## NaLiH2 [P4/mmm]
r2SCAN+D3(BJ)-ATM results
highest zone-centre vibration of the computed cell: 1067 cm⁻¹
energy of mixing from NaH and LiH in the Fm-3m structure: 64.91 meV/atom

## ordered Sn0.5Ge0.5Se [P2_1/m], two-dimensional (2D) nanosheet, 1L
DFT (PBEsol) results
electron affinity: 4.06 eV

## Sc4Co7Ge6 [Im-3m], neutral scandium on the cobalt site (6-fold site), 34-atom supercell, referenced to the pure elements
DFT-LDA results
defect formation energy: 1.76 eV

## beta-cristobalite SiO2 [I-42d], (110) surface, 5.3 Å film
RPBE+D3 results
electron affinity: 2.60 eV
expt.: SiO2 (amorphous): electron affinity = 0.9 eV (300 K, approximate)

## alpha-quartz GeO2 [P3_221]
HSE06@PBE results
computed band gap: 5.05 eV
expt.: band gap = 6.6 eV (hexagonal, quartz type)

## ordered WGe0.4Si1.6 [I4mm]
PET-MAD-S 1.6 (machine-learned potential) results
elastic constant C44: 175.8 GPa
Poisson's ratio (Hill average): 0.163

## LaGd3O6 [Pm], neutral oxygen vacancy (site 4 of 6), 30-atom simulation cell
DFT (PBE) results
net spin moment of the cell: 63 μB
largest spin moment on one atom: 6.776 μB

## FeNiB2 [P21/m]
PET-OMat-S (machine-learned potential) results
volume: 7.9 Å³ per atom

## ordered Hf0.6Zr0.4S2 [C2/m]
SevenNet-l3i5+D3(BJ) (machine-learned potential) results
volume: 21.8 Å³ per atom

## wurtzite AlSb [P63mc], (11-20) surface, 4.4 Å film
CHGNet 0.3.0 (machine-learned potential) results
surface energy: 0.36 J/m²

## TiMoSi4 [F222], (110)-oriented surface, 8.1 Å slab
DFT (PBE) results
density of states within about 0.2 eV of the Fermi level: 0.516 states/eV per atom

## MnCuZn2 [P4/mmm], (110)-oriented surface, 7.7 Å slab
DFT (PBEsol) results
density of states within about 0.2 eV of the Fermi level: 0.620 states/eV per atom
spin polarisation near the Fermi level: -34.13 %
largest spin moment on one atom: 3.609 μB

## Ta2V3CN4 [I4/mmm], (110)-oriented surface, 6.3 Å slab
DFT (PBE) results
density of states within about 0.2 eV of the Fermi level: 0.647 states/eV per atom

## Ti2AlC MAX phase [P63/mmc], Zr substituting for Ti, 1 in 16
DFT (PBEsol) results
density of states within about 0.4 eV of the Fermi level: 0.398 states/eV per atom

## ordered Si0.5Ge0.375Sn0.125 [P3m1], substitutional arsenic impurity at the tin site, substituted fraction x = 1/4
DFT-LDA results
remark: doubtful: it includes the strain energy of another functional's geometry
substitution energy: 0.05 eV

## fcc Ag, (001)-oriented surface, 8.0 Å slab
EAM (force field) results
surface energy: 0.98 J/m²
expt.: Ag (Fm-3m): mean surface energy = 1.13 J/m² (solid-vapor)

## CsPbBr3 [I4/mcm]
HSE06@PBE results
computed smallest direct gap: 2.512 eV

## BiAuO3 [Ama2], (010) surface, 6.6 Å film
DFT (PBEsol) results
electron affinity: 4.34 eV

## BiSbTe3 [R3m], sheet, 3 layers
r2SCAN+rVV10 results
remark: doubtful: it includes the strain energy of another functional's geometry
cleavage energy: 0.27 J/m²

## ordered Sn0.5Ge0.5 [P3m1], (11-20)-oriented surface, H-capped slab of thickness 4.3 Å
DFT-LDA results
ionization potential: 5.06 eV

## SnPbGe2Se4 [Pm], neutral germanium vacancy (site 1 of 2), 32-atom supercell, referenced to the pure elements
r2SCAN+rVV10 results
remark: doubtful: it includes the strain energy of another functional's geometry
defect formation energy: 1.58 eV

## Sr6MgCdIr2O12 [R32]
r2SCAN meta-GGA results
remark: doubtful
density of states within about 0.4 eV of the Fermi level: 0.306 states/eV per atom
spin polarisation near the Fermi level: -72.25 %

## In2GaAlO6 [P-6m2], Mg substituting for In, 16.7% Mg
DFT (PBEsol) results
lattice constant a: 3.279 Å
lattice constant c: 11.92 Å
mean distance from the doped site to its 6 nearest neighbours: 2.133 Å
change in volume per atom: -1.361 %

## Ag2NiSn [P4/nmm], (100)-oriented surface, 6.3 Å slab
DFT (PBEsol) results
work function: 4.57 eV

## MoSSe [C2/m], two-dimensional (2D) nanosheet, 1L
rev-vdW-DF2 results
ionization potential: 5.77 eV

## C14 Mg2Y, neutral yttrium on the magnesium site (site 1 of 2), 36-atom simulation cell
r2SCAN meta-GGA results
largest shift of a host atom: 0.090 Å

## PbGeCSi [R3m]
DFT (PBEsol) results
density of states within about 0.2 eV of the Fermi level: 0.098 states/eV per atom

## Si8CGe7 [P1], neutral silicon on the germanium site (site 2 of 4), 32-atom supercell, referenced to the pure elements
DFT (PBEsol) results
defect formation energy: -0.02 eV

## ordered ZnS0.6Se0.4 [C2]
Stillinger-Weber (force field) results
volume: 21.2 Å³ per atom

## Li2TaNbS6 [R3]
DFT (PBE) results
lattice constant a: 6.319 Å
lattice constant c: 16.93 Å
density: 4.085 g/cm³
mean distance to the nearest neighbour: 2.373 Å
mean distance from Li to its 6 nearest neighbours: 2.595 Å

## ordered BiSbSe1.5Te1.5, neutral antimony vacancy (next to 1 Se and 5 Te) in a sheet, 20-atom simulation cell
DFT (PBE) results
remark: doubtful
work function: 5.61 eV

## wurtzite InP [P63mc], (10-10) surface, 10.9 Å film
DFT (PBE) results
computed band gap: 0.96 eV
expt.: InP (P63mc): band gap = 1.42 eV (nanostructure, 300 K, photoluminescence)